{"compound": "InGa₄P₂As₃", "space_group": "Imm2", "system": "(001) plane strained biaxially by -3%", "method": "GFN1-xTB (tight binding)", "volume [Å³ per atom]": 22.9}
{"compound": "Mn₂CrGeS₆", "space_group": "R3", "system": "uniaxial ε_[0001] = +4.5%, ε_⊥ = 0", "method": "DFT (PBEsol)", "density of states within about 0.2 eV of the Fermi level [states/eV per atom]": 0.663, "spin polarisation near the Fermi level [%]": -38.78, "largest spin moment on one atom [μB]": 2.445, "energy relative to the unstrained cell [meV/atom]": 14.41, "uniaxial stress, positive in tension [GPa]": 5.016}
{"compound": "Ti₂NbVO₈", "space_group": "Pmmm", "method": "hybrid DFT (HSE06)", "net magnetic moment [μB per atom]": 0.16}
{"compound": "SrH₄O₂Br₂", "space_group": "C2/m", "method": "SG4", "volume [Å³ per atom]": 21.2}
{"compound": "CoPd₃", "space_group": "I4/mmm", "method": "DFT (LDA)", "density of states within about 0.2 eV of the Fermi level [states/eV per atom]": 1.121, "mean Fermi velocity [10⁵ m/s]": 2.998, "spin polarisation near the Fermi level [%]": -55.99, "largest spin moment on one atom [μB]": 2.019, "magnetocrystalline anisotropy (positive for an easy axis) [meV/atom]": 0.057, "magnetocrystalline anisotropy per volume (positive for an easy axis) [MJ/m³]": 0.680, "lab value": "Co0.25Pd0.75 (alloy, Fm-3m): magnetic anisotropy constant 0.07 MJ/m³ (perpendicular film anisotropy Ku = MsHk/2, 50 nm sputtered film on MgO seed, nominal composition, approximate); CoPd3 (alloy, Fm-3m): ordered moment 2 μB (for Co, neutron diffuse scattering)"}
{"compound": "K₂NaTa₃O₉", "space_group": "P3̄m1", "method": "hybrid DFT (HSE06)", "volume [Å³ per atom]": 12.5}
{"compound": "iron digermanide", "space_group": "I4/mcm", "system": "[110], [001] shear strain component = +4.5%", "method": "AM05+SOC", "net magnetic moment [μB per atom]": 0.36}
{"compound": "Mn₂Ir₄InAl", "space_group": "P4/mmm", "method": "hybrid DFT (HSE06)", "remark": "doubtful: it includes the strain energy of another functional's geometry", "formation energy [eV per atom]": -0.55}
{"compound": "Hf4O4TeS3", "space_group": "Pmm2", "method": "vdW-DF3-opt2", "remark": "doubtful: it includes the strain energy of another functional's geometry", "energy relative to the I4mm order with 57% unlike pairs [meV/atom]": 9.778}
{"compound": "Sc₄PtNi₂In", "space_group": "R3̄m", "method": "DFT (PBEsol)", "lowest optical phonon at the zone centre (negative if imaginary) [cm⁻¹]": 22.67}
{"compound": "LaZnAl", "space_group": "P6₃mc", "method": "r2SCAN-L", "remark": "doubtful: the average over energy may be far from the value at the Fermi level itself, and can even change the other way", "density of states within about 0.2 eV of the Fermi level [states/eV per atom]": 0.167}
{"compound": "LiAgIn₂Se₄", "space_group": "Aem2", "method": "DFT (r2SCAN)", "density [g/cm³]": 5.008, "mean distance to the nearest neighbour [Å]": 2.550, "lattice constant a [Å]": 8.585, "lattice constant b [Å]": 8.541, "lattice constant c [Å]": 11.94}
{"compound": "Ga3VO7", "space_group": "R3m", "method": "PET-MAD-S 1.6 (machine-learned potential)", "volume [Å³ per atom]": 11.9}
{"compound": "Mn7NiN2", "space_group": "P4/mmm", "system": "on the lattice of Mn7PdN2", "method": "DFT (r2SCAN)", "remark": "doubtful: the run may have ended in a false, metastable or unconverged electronic or spin state", "density of states within about 0.2 eV of the Fermi level [states/eV per atom]": 0.865, "spin polarisation near the Fermi level [%]": 20.48, "largest spin moment on one atom [μB]": 2.845}
{"compound": "Ni₉ZnBi₂", "space_group": "P4/mmm", "method": "hybrid DFT (HSE06)", "density of states within about 0.4 eV of the Fermi level [states/eV per atom]": 0.293, "spin polarisation near the Fermi level [%]": -12.50, "largest spin moment on one atom [μB]": 0.876}
{"compound": "Mg₂SnCdSe₄", "space_group": "C2/m", "system": "(010) plane strained biaxially by -0.75%", "method": "B3LYP", "computed band gap [eV]": 1.24}
{"compound": "Pd₂Co₃Pt₂Ni", "space_group": "I4̄m2", "system": "(100) plane strained biaxially by +1.5%", "method": "r2SCAN+rVV10", "remark": "doubtful: the cells may differ in a second way, such as a distortion that only some of them made, so their differences needn't come from the stated change", "density of states within about 0.2 eV of the Fermi level [states/eV per atom]": 0.901}
{"compound": "Zr₂NbRh₂", "space_group": "Immm", "method": "BEEF-vdW", "density of states within about 0.2 eV of the Fermi level [states/eV per atom]": 1.015}
{"compound": "Ti₃Mo₄", "space_group": "I4/mmm", "system": "(001) plane strained biaxially by +1.6%", "method": "EAM (force field)", "energy relative to the unstrained cell [meV/atom]": 7.295, "mean in-plane stress, positive in tension [GPa]": 4.471}
{"compound": "C₅H₁₂O₄", "space_group": "I4̄", "system": "at a pressure of 8 GPa", "method": "HSE06+D3", "lattice constant a [Å]": 5.776, "lattice constant c [Å]": 7.544, "density [g/cm³]": 1.796, "mean distance to the nearest neighbour [Å]": 1.071, "shortest distance from O to its first shell of neighbours [Å]": 0.993, "longest distance from O to its first shell of neighbours [Å]": 0.993, "lab value": "C5H12O4 (I-4) at ambient pressure: a = 6.087, c = 8.496 Å (15 K, diffraction)"}
{"compound": "Ni₂AuZn", "space_group": "I4/mmm", "method": "DFT (PBEsol)", "formation energy [eV per atom]": -0.11}
{"compound": "AgNi₂IO₆", "space_group": "R3", "system": "(0001) plane strained biaxially by -2%", "method": "hybrid DFT (HSE06)", "remark": "not the ground state", "computed band gap [eV]": 2.14}
{"compound": "Cd₆SnS₃Se₄", "space_group": "Cm", "system": "(001) plane strained biaxially by +2%", "method": "PET-OMAD-S (machine-learned potential)", "volume [Å³ per atom]": 22.2}
{"compound": "MnPd₃Ag₄", "space_group": "Immm", "system": "ISPIN = 1", "method": "DFT (r2SCAN)", "lattice constant a [Å]": 3.767, "lattice constant b [Å]": 4.066, "lattice constant c [Å]": 16.29, "density [g/cm³]": 10.72, "mean distance to the nearest neighbour [Å]": 2.704}